Calculations on GeBi2Te4 (space group I-4m2) (at 2 GPa) with PBEsol yield a volume of 31.1 Å³ per atom. As measured, GeBi2Te4 (R-3m) at ambient pressure has a volume of 29.61 Å³/atom (diffraction). With PBE, we obtain for cubic vanadium nickel aluminum boride V3NiAl2B (space group Fd-3m) a volume of 12.4 Å³ per atom. Calculations on orthorhombic barium lead tin oxide BaPbSn2O6 (space group Pmm2) with SevenNet-l3i5 (machine-learned potential) yield a volume of 14.5 Å³ per atom. With PET-OMat-S (machine-learned potential), we obtain for rock-salt germanium(II) selenide (space group Fm-3m) a volume of 22.8 Å³ per atom. Experimentally, GeSe (Pnma) has a volume of 22.91 Å³/atom (diffraction). With PBE, we obtain for orthorhombic lutetium niobium silicide LuNbSi2 (space group Pmc2_1) a volume of 17.3 Å³ per atom. Calculations on anatase-type zirconium(IV) oxide (space group I4_1/amd) (+3% uniaxial strain along [001]) with WC yield a volume of 14.3 Å³ per atom. As measured, unstrained ZrO2 (P21/c) has a volume of 11.73 Å³/atom (298 K, diffraction). Calculations on orthorhombic diindium trioxide (space group Pbcn) with LDA yield a volume of 12.2 Å³ per atom. In the lab, In2O3 (R-3c) shows a volume of 12.61 Å³/atom (diffraction). With PBEsol, we obtain for trigonal CoINiSb (space group P3m1) a volume of 17.6 Å³ per atom. Calculations on hexagonal GaInSeTe (space group P-6m2) with LDA yield a volume of 28.9 Å³ per atom. With PW91, we obtain for hawleyite (cadmium monosulfide) a volume of 25.6 Å³ per atom. In experiments on CdS (F-43m), the volume is 24.81 Å³/atom (diffraction). With PET-OMat-S (machine-learned potential), we obtain for hexagonal La-In-Ga compound LaInGa (space group P-6m2) a volume of 27.0 Å³ per atom. With PBEsol, we obtain for tetragonal BC2Ga2 (space group I4/mmm) a volume of 10.8 Å³ per atom. Calculations on WSi3O8 (space group Cmmm) with PBE yield a volume of 8.9 Å³ per atom. Calculations on orthorhombic Ba-Gd-Zn compound BaGdZn (space group Pnma) with PBE+U yield a volume of 33.4 Å³ per atom. With PBE, we obtain for perovskite gadolinium scandium oxide (-1.5% uniaxial strain along [100]) a volume of 12.7 Å³ per atom. Measurements on unstrained GdScO3 (Pnma) find a volume of 12.47 Å³/atom (diffraction). Calculations on SrSi2-type barium silicide with PET-OMat-S (machine-learned potential) yield a volume of 25.9 Å³ per atom. When BaSi2 (P-3m1) is measured, the volume is 25.20 Å³/atom (diffraction). Calculations on tetragonal gold zinc tin sulfide Au2ZnSnS4 (space group I-42m) with r2SCAN yield a volume of 22.6 Å³ per atom. With PBE, we obtain for rhombohedral zinc zirconium titanium oxide Zn2ZrTiO6 (space group R-3) (R-3 order with 0% unlike pairs) a volume of 11.4 Å³ per atom. Calculations on trigonal Ni-Cu-Sn compound Ni2CuSn (space group P3m1) with r2SCAN yield a volume of 13.0 Å³ per atom. As measured, Ni2CuSn (Fm-3m) has a volume of 13.05 Å³/atom (diffraction). Calculations on trigonal hafnium titanium sulfide Hf2TiS6 (space group P-3m1) with PET-OMat-S+D3(BJ) (machine-learned potential) yield a volume of 20.5 Å³ per atom. Calculations on tetragonal GeO10Zr4 (space group I4/mmm) (at 12 GPa) with PET-OMAD-S (machine-learned potential) yield a volume of 10.1 Å³ per atom. With PBE, we obtain for tetragonal Sr-Ni-Sn compound SrNi4Sn2 (space group I4/mcm) a volume of 17.3 Å³ per atom. With CHGNet 0.3.0 (machine-learned potential), we obtain for tetragonal N2SbTh2 (space group I4/mmm) (-3% biaxial strain in the (001) plane) a volume of 22.0 Å³ per atom. When unstrained N2SbTh2 (I4/mmm) is measured, the volume is 22.25 Å³/atom (diffraction). With vdW-DF-cx, we obtain for rhombohedral lead zinc sulfide PbZnS2 (space group R3m) a volume of 26.3 Å³ per atom. Calculations on tetragonal titanium niobium nitride Ti3NbN4 (space group I4/mmm) with GFN1-xTB (tight binding) yield a volume of 8.5 Å³ per atom. Calculations on tetragonal AsLuPb2Se6 (space group P4/mmm) with r2SCAN yield a volume of 28.7 Å³ per atom. With MS2, we obtain for wurtzite aluminium nitride a volume of 10.4 Å³ per atom. In the lab, AlN (P63mc) shows a volume of 10.43 Å³/atom (diffraction). Calculations on monoclinic ordered Ge2.5Si0.5N4 (space group Pm) with PET-OMAD-S (machine-learned potential) yield a volume of 12.0 Å³ per atom. Calculations on Ti2Re2S7Se (space group P3m1) with PBE+D3(BJ) yield a volume of 17.8 Å³ per atom. Calculations on wurtzite AlAs (space group P63mc) with GFN1-xTB (tight binding) yield a volume of 21.7 Å³ per atom. Experimentally, AlAs (F-43m) has a volume of 22.67 Å³/atom (diffraction). Calculations on SnSSe (space group P21/m) (-0.8% biaxial strain in the (100) plane) with MACE-MPA-0+D3(BJ) (machine-learned potential) yield a volume of 23.6 Å³ per atom. With PBE+D3(BJ), we obtain for monoclinic tantalum niobium telluride Ta2NbTe6 (space group Cm) (+0.75% biaxial strain in the (100) plane) a volume of 25.3 Å³ per atom.